formula  symmetry  system  measured  theory  remark  theoretical smallest direct gap [eV]
Sr2HfS4  #55  ε_[010] = +1%, uniaxial  -  DFT (LDA)  -  1.340
Mg2PtO4  Cmmm  -  -  SG4  -  1.917
LuScTa2O8  C2  -  -  HSEsol  -  5.531
InGa2Al3Sb6  #156  -  -  hybrid DFT (HSE06)  -  0.768
silver thiogallate (AgGaS2)  #166  -  AgGaS2 (I-42d): band gap 2.7 eV (300 K, thermal gap)  hybrid DFT (HSE06)  -  2.313
HfAuGa  F-43m  +1% biaxial strain in the (001) plane  -  PBEsol0  -  1.859
FrKF2  #166  under biaxial strain of -1.2% in the (0001) plane  -  CAM-B3LYP  -  10.23
3R-molybdenum ditelluride  -  under biaxial strain of +1.5% in the (0001) plane  unstrained MoTe2 (P63/mmc): smallest direct gap 1.03 eV (room-temperature photoluminescence)  GW (G₀W₀@r2SCAN)  -  1.283
Al5BN6  #157  ε_[0001] = +2%, uniaxial  -  GLLB-SC  -  6.906
Mg2Hg3S4Se  #160  -  -  N12-SX  -  0.952
α-vanadium(V) oxide  -  under biaxial strain of -1.5% in the (100) plane  unstrained V2O5 (Pmmn): smallest direct gap 2.3 eV (powder, diffuse reflectance)  DFT (r2SCAN)  -  2.383
Cl3F  #36  at 8 GPa  -  rVV10  -  1.849
γ-InSe  R3m  +2.4% biaxial strain in the (0001) plane, other dimensions held  unstrained InSe (rhombohedral, R3m): smallest direct gap 1.35 eV  HSE06+D3(BJ)  -  0.776
orthorhombic silicon disulfide  #72  under +3.6% shear between [100] and [010]  -  DSH  doubtful: differences from other cells or methods may come from unequal k-meshes, smearings or other settings  5.169
bismuth selenobromide (BiSeBr)  #11  -  BiSeBr (Pnma): smallest direct gap 1.54 eV (film, room-temperature photoluminescence peak)  evGW0@r2SCAN  -  2.650
CaCu2SiS4  #121  -  -  hybrid DFT (HSE06)  -  3.254